We ran PBE on ScAlN2 (P3m1) (-3% biaxial strain in the (0001) plane) and found that its calculated band gap is 2.88 eV.
When TlInSe2 (I4/mcm) is measured, the band gap is 1.2 eV (indirect). When tetragonal TlInSe2 (I4/mcm) is calculated with vdW-DF2, the calculated band gap is 1.04 eV.
When SrBr₂ (Fm3̄m) (keeping the SrCl₂ lattice) is calculated with GW (G0W0 from LDA), the calculated band gap is 6.19 eV.
When KNa₃I₄ (Pm3̄m) is calculated with PBE, the calculated band gap is 3.43 eV.
We ran PBEsol on TiTaN (P3m1) and found that its calculated band gap is 0.00 eV.
When SnO2 (P42/mnm) is measured, the band gap is 3.6 eV (n-type). We ran HSE06@PBE on cassiterite (SnO₂) and found that its calculated band gap is 2.72 eV.
Experiment gives unstrained AlSb (sphalerite, F-43m) a band gap of 1.6 eV (298 K). We ran PBEsol on AlSb (under uniaxial strain of +1.5% in the [001] direction) and found that its calculated band gap is 1.08 eV.
When BeZnS2 (R3m) (+1% uniaxial strain along [0001]) is calculated with HSE06@PBE, the calculated band gap is 3.86 eV.
We ran LDA on ScIn₂GaN₄ (R3̄m) and found that its calculated band gap is 1.16 eV.
Experiment gives RuB2 (Pmmn) a band gap of 0 eV (a metal, no gap). We ran vdW-DF on RuB2 (Pmmn) and found that its calculated band gap is 0.00 eV.
In experiments on unstrained AlAs (F-43m), the band gap is 2.16 eV (298 K). When zinc-blende AlAs (F-43m) (+0.75% biaxial strain in the (110) plane) is calculated with GW (G0W0 from LDA), the calculated band gap is 1.83 eV.
Experiment gives BaSnO3 (cubic perovskite, Pm-3m) at ambient pressure a band gap of 3.17 eV (single crystal, 5 K, optical absorption). When cubic BaSnO3 (Pm-3m) (at 10 GPa) is calculated with PBE, the calculated band gap is 1.22 eV.
Experiment gives YOF (R-3m) at ambient pressure a band gap of 7.2 eV (powder). When rhombohedral YOF (R-3m) (at 10 GPa) is calculated with HSE06, the calculated band gap is 6.86 eV.
Measurements on LuVO4 (I41/amd) find a band gap of 3.87 eV (luminescence excitation spectra). We ran HSE06 on zircon-type LuVO₄ and found that its calculated band gap is 4.40 eV.
We ran LAK on LiIrAl₂ (Fm3̄m) (keeping the LiIrGa₂ lattice) and found that its calculated band gap is 0.00 eV.
We ran PBEsol on TiNb₃C₄ (Pm3̄m) and found that its calculated band gap is 0.00 eV.
As measured, AlN (P63mc) has a band gap of 6.28 eV (hexagonal, 0 K). When AlN is calculated with LDA, the calculated band gap is 4.28 eV.
Experiment gives LiI (Fm-3m) a band gap of 6.1 eV (NaCl structure). When rock-salt LiI is calculated with PBE0@PBE, the calculated band gap is 6.00 eV.
Experimentally, AuSb2 (Pa-3) at ambient pressure has a band gap of 0 eV (a metal, no gap). We ran PBE on pyrite-type AuSb₂ (under 4 GPa pressure) and found that its calculated band gap is 0.00 eV.
We ran PBE on ScInN₂ (P3m1) and found that its calculated band gap is 1.51 eV.
In the lab, unstrained GeTe (R3m) shows an optical gap of 0.8 eV (crystalline, approximate absorption edge, probably Burstein-shifted above the true gap). When rhombohedral GeTe ((0001) plane strained biaxially by +0.8%) is calculated with HSE06@PBE, the calculated band gap is 0.82 eV.
When antifluorite Na2Se (Fm-3m) (at 2 GPa) is calculated with GW (G0W0 from PBE), the calculated band gap is 3.90 eV.
We ran RPBE on NiCuAl (P3m1) and found that its calculated band gap is 0.00 eV.
We ran PBE0 on B₂NP (P3m1) and found that its calculated band gap is 1.83 eV.
We ran HSE06 on Sn₃Si₅ (P4̄3m) and found that its calculated band gap is 1.01 eV.
We ran GW (G0W0 from PBE) on YSeH (P6̄m2) and found that its calculated band gap is 2.39 eV.
We ran HSE06@PBE on SrGaSiH (P3m1) and found that its calculated band gap is 0.89 eV.
We ran HSE06 on marcasite FeS₂ (Pnnm) and found that its calculated band gap is 2.14 eV.
We ran GW (G0W0 from PBE) on HfSiC₂ (R3m) ((0001) plane strained biaxially by +2.4%) and found that its calculated band gap is 1.81 eV.
When layered hexagonal MgMoN₂ (under 8 GPa pressure) is calculated with WC, the calculated band gap is 0.81 eV.
Measurements on unstrained Pd (Fm-3m) find a band gap of 0 eV (a metal, no gap). We ran PBEsol on Pd (Fm-3m) (-2% biaxial strain in the (001) plane) and found that its calculated band gap is 0.00 eV.
We ran HSE06@PBE on vacancy-ordered double perovskite Rb₂PtCl₆ and found that its calculated band gap is 3.23 eV.